anti-CdI2-type Ti2O (P-3m1), Ti-site vanadium, 5.56% V substitution by DFT (PBE) => lattice constant a 2.969 Å, lattice constant c 4.803 Å, mean distance from the doped site to its 3 nearest neighbours 2.146 Å, change in volume per atom -0.799 %
ordered Mg0.5Hg0.5S (R3m), Hg-site Al (Al_Hg), biaxial ε∥ = +1.5% in (0001) ({111} in cubic indices), 1/7 substitution by DFT (PBEsol) => lattice constant a 4.158 Å, lattice constant c 19.34 Å, mean distance from the doped site to its 4 nearest neighbours 2.285 Å, change in volume per atom -0.804 %
Cu4InGa3O8 (P2/m) by DFT (r2SCAN) => lattice constant a 5.306 Å, lattice constant b 3.044 Å, lattice constant c 11.47 Å
Bi5SbTe9 (Cm) by PBE+D3(BJ) => lattice constant a 22.70 Å, lattice constant b 4.366 Å, lattice constant c 11.27 Å, density 7.697 g/cm³, mean distance to the nearest neighbour 3.080 Å, β of the conventional cell 116.6 °
Ti2CuAl (Cmmm), Ti-site Zr (Zr_Ti), 25% Zr substitution by DFT (PBEsol) => lattice constant a 5.398 Å, lattice constant b 7.811 Å, lattice constant c 2.936 Å, mean distance from the doped site to its 12 nearest neighbours 2.800 Å, change in volume per atom 5.179 %
hcp Cd by DFT (PBEsol) => lattice constant a 2.926 Å, lattice constant c 5.628 Å, density 8.945 g/cm³, mean distance to the nearest neighbour 2.926 Å, shortest distance between two atoms 2.926 Å [observed: a = 2.979, c = 5.617 Å (293 K), density = 8.64 g/cm³ (hcp, 293 K)]
alpha-quartz SiO2 (P3221) by DFT (LDA) => lattice constant a 4.878 Å, lattice constant c 5.381 Å, density 2.699 g/cm³, mean distance to the nearest neighbour 1.613 Å, mean distance from Si to its 4 nearest neighbours 1.616 Å [observed: a = 4.913, c = 5.405 Å (alpha-quartz, powder XRD), density = 2.65 g/cm³ (α-quartz (low quartz))]
ordered Ge0.25Si0.75O2 (Pmmm), O-site Cl (Cl_O) (site 4 of 4), 6.25% Cl substitution by DFT (PBE) => lattice constant a 2.798 Å, lattice constant b 6.486 Å, lattice constant c 6.173 Å, mean distance from the doped site to its 3 nearest neighbours 2.168 Å, change in volume per atom 10.30 %
1T-PtTe2 by r2SCAN+D3(BJ) => lattice constant a 4.038 Å, lattice constant c 5.289 Å [observed: a = 4.01, c = 5.2 Å (CdI2 type (C6))]
RbFe2As2 (I4/mmm) by DFT (PBEsol) => lattice constant a 3.689 Å, lattice constant c 14.60 Å, density 5.800 g/cm³, mean distance to the nearest neighbour 2.546 Å, shortest distance between two atoms 2.323 Å [observed: a = 3.872, c = 14.46 Å (tetragonal ThCr2Si2 type, single crystal, 300 K, four-circle X-ray diffraction)]
RbMo3Te3 (P63/m) by DFT (PBEsol) => lattice constant a 9.802 Å, lattice constant c 4.568 Å, density 6.606 g/cm³, mean distance to the nearest neighbour 2.857 Å, shortest distance between two atoms 2.638 Å [observed: a = 9.76, c = 4.6 Å]
InSb, slab cut parallel to the (110) plane, ≈11-Å-thick layer by DFT (LDA) => lattice constant a 4.569 Å, lattice constant b 6.461 Å, mean distance to the nearest neighbour 2.787 Å, height between the outermost atoms 9.686 Å
Zr2NbC2N (P-3m1), Nb-site W (W_Nb), sublattice concentration 1/4 by DFT (r2SCAN) => lattice constant a 3.249 Å, lattice constant c 7.882 Å, mean distance from the doped site to its 6 nearest neighbours 2.247 Å, change in volume per atom -0.885 %
Hf3Zr3C2N2 (P1), N-site S (S_N) (next to 4 Hf and 2 Zr), sublattice concentration 1/6 by DFT (LDA) => lattice constant a 3.272 Å, lattice constant b 5.668 Å, lattice constant c 8.012 Å, mean distance from the doped site to its 6 nearest neighbours 2.422 Å, change in volume per atom 2.583 %
Sn3SeTe2 (P-3m1), Se-site N (N_Se), sublattice concentration 1/4 by DFT (PBEsol) => lattice constant a 4.311 Å, lattice constant c 10.71 Å, mean distance from the doped site to its 6 nearest neighbours 2.820 Å, change in volume per atom -1.782 %
Cd2Hg2SeTe3 (R3m) by DFT (r2SCAN) => lattice constant a 4.582 Å, lattice constant c 44.67 Å, density 6.673 g/cm³, mean distance to the nearest neighbour 2.772 Å, shortest distance between two atoms 2.651 Å
Ga3P2As (Cm) by DFT (r2SCAN) => lattice constant a 12.95 Å, lattice constant b 3.905 Å, lattice constant c 11.04 Å
Zn4SSeTe2 (P3m1) by DFT (PBEsol) => lattice constant a 4.082 Å, lattice constant c 13.40 Å, density 5.391 g/cm³, mean distance to the nearest neighbour 2.462 Å, shortest distance between two atoms 2.318 Å
FeAl2B6 (R-3m), Al-site Ge (Ge_Al), 6.25% Ge substitution by DFT (PBE) => lattice constant a 5.169 Å, lattice constant c 9.655 Å, mean distance from the doped site to its 12 nearest neighbours 2.411 Å, change in volume per atom 0.849 %
GaTe, 2D sheet by DFT (PBEsol) => lattice constant a 4.058 Å, height between the outermost atoms 4.981 Å
TiHf2O6 (C222) by DFT (PBEsol) => lattice constant a 6.068 Å, lattice constant b 10.25 Å, lattice constant c 6.582 Å
cubic SrTiO3 (Pm-3m), Ti-site Hf (Hf_Ti), sublattice concentration 1/7 by DFT (r2SCAN) => lattice constant a 3.942 Å, mean distance from the doped site to its 6 nearest neighbours 2.037 Å, change in volume per atom 2.186 %
Mg2GeSiN4 (Pc), Ge-site In (In_Ge), sublattice concentration 1/4 by DFT (PBEsol) => lattice constant a 5.134 Å, lattice constant b 5.461 Å, lattice constant c 8.326 Å, mean distance from the doped site to its 4 nearest neighbours 2.101 Å, change in volume per atom 2.759 %
Ge5Si (P63mc) by DFT (PBE) => lattice constant a 4.026 Å, lattice constant c 19.92 Å
ordered RuGe0.2Si0.8 (R-3m), Si-site Al (Al_Si) (8-fold site), 25% Al substitution by DFT (PBEsol) => lattice constant a 4.138 Å, lattice constant c 25.62 Å, mean distance from the doped site to its 8 nearest neighbours 2.555 Å, change in volume per atom 0.707 %
ilmenite CdSnO3 (R-3) by DFT (LDA) => lattice constant a 5.438 Å, lattice constant c 14.73 Å [observed: a = 5.453, c = 14.96 Å]
In2CO (P3m1), Cl substituting for O, 1 in 9 by DFT (PBE) => lattice constant a 3.739 Å, lattice constant c 5.847 Å, mean distance from the doped site to its 4 nearest neighbours 2.723 Å, change in volume per atom 3.720 %
HfTi2 (P-3m1) by DFT (PBEsol) => lattice constant a 3.008 Å, lattice constant c 14.13 Å
wurtzite GaAs (P63mc) by DFT (PBE) => lattice constant a 4.049 Å, lattice constant c 6.672 Å, density 5.070 g/cm³, mean distance to the nearest neighbour 2.484 Å, mean distance from Ga to its 4 nearest neighbours 2.487 Å [observed: a = 3.989, c = 6.564 Å (powder); GaAs (cubic, F-43m): density = 5.32 g/cm³ (298 K)]
CdZn2S2Se (I-4m2) by DFT (r2SCAN) => lattice constant a 3.974 Å, lattice constant c 17.08 Å, density 4.756 g/cm³, mean distance to the nearest neighbour 2.403 Å, shortest distance between two atoms 2.359 Å
B2 ScAl (Pm-3m) by DFT (PBEsol) => lattice constant a 3.345 Å, density 3.193 g/cm³, mean distance to the nearest neighbour 2.897 Å, shortest distance between two atoms 2.897 Å [observed: a = 3.388 Å]
CsI (Fm-3m), I-site Cl (Cl_I), sublattice concentration 1/16 by DFT (PBEsol) => lattice constant a 7.603 Å, mean distance from the doped site to its 6 nearest neighbours 3.621 Å, change in volume per atom -1.668 %